Calculated properties

compound & symmetry & theory & volume [Å³ per atom] & measured \\
\hline
trigonal Ga1 Sb1 Se1 & P3m1 & r²SCAN+rVV10 & 29 & - \\
Bi2Ta3S6 & P63/mcm & optB86b-vdW & 22 & - \\
rhombohedral Cu1 P1 Se3 & R-3 & r2SCAN & 23 & - \\
rhombohedral Ag1 Na2 Sn1 & R3m & r2SCAN & 25 & - \\
tetragonal ordered Zr0.5Ti1.5As & P4/mmm & r2SCAN & 17 & - \\
trigonal As3 Ge1 K3 Zn2 & P3m1 & r2SCAN & 27 & - \\
trigonal Cl1 Nb1 Se1 & P-3m1 & r²SCAN+D4 & 21 & - \\
monoclinic O4 Pa1 Tl1 & C2/c & r2SCAN & 14 & - \\
hexagonal Br6 Cs2 Ir1 Tl1 & P6_3mc & r2SCAN & 38 & - \\
tetragonal Li3 Pb1 Pd4 & P4/mmm & r2SCAN & 15 & - \\
TaNbSe2Cl2 & P3m1 & optB86b-vdW & 21 & - \\
monoclinic Br1 Cu1 Se2 & P2_1/c & r²SCAN+rVV10 & 25 & - \\
orthorhombic S3 Ta1 Tl1 & Pnma & r²SCAN+rVV10 & 23 & volume = 22.97 Å³/atom (diffraction) \\
orthorhombic La1 O1 S2 Ti1 & Pnma & r²SCAN+rVV10 & 18 & - \\
orthorhombic Nd1 Si2 Tc4 & Cmmm & r2SCAN & 17 & - \\
tetragonal I1 Lu1 O1 & P4/nmm & r2SCAN & 24 & volume = 22.80 Å³/atom (293 K, diffraction) \\
rhombohedral Cl3 Li1 Mg1 & R3c & r2SCAN & 20 & - \\
hexagonal B6 Mg2 Ti1 & P6/mmm & r2SCAN & 9 & - \\
filled skutterudite CaOs4Sb12 & Im-3 & r2SCAN & 24 & - \\
monoclinic AgO & - & r2SCAN & 14 & volume = 13.25 Å³/atom (diffraction) \\
monoclinic Ba1 Hf1 O8 V2 & C2/m & r2SCAN & 16 & - \\
orthorhombic Ba1 Cu1 S3 Sm1 & Cmcm & HSE06 & 24 & - \\
V3H2 & C2/m & r2SCAN & 9 & - \\
rhombohedral H4 Mg1 Sc1 & R-3m & r2SCAN & 9 & - \\
orthorhombic I1 N1 Si1 & Pca2_1 & r²SCAN+rVV10 & 21 & - \\
orthorhombic P3 Pd5 Sr1 & Cmcm & r2SCAN & 17 & - \\
orthorhombic Al6 Tc1 Ti1 & Cmmm & r2SCAN & 15 & - \\
cubic Br2 H4 In1 N1 & F-43m & r²SCAN+rVV10 & 16 & - \\
MoReRh2 & P4/mmm & r2SCAN & 14 & - \\
tetragonal Mg1 Sc2 & I4/mmm & r2SCAN & 24 & - \\
Rb3KTe4 & P-6m2 & r2SCAN & 47 & - \\
orthorhombic Cl1 Rh1 Te1 & Pmmn & r²SCAN+rVV10 & 23 & - \\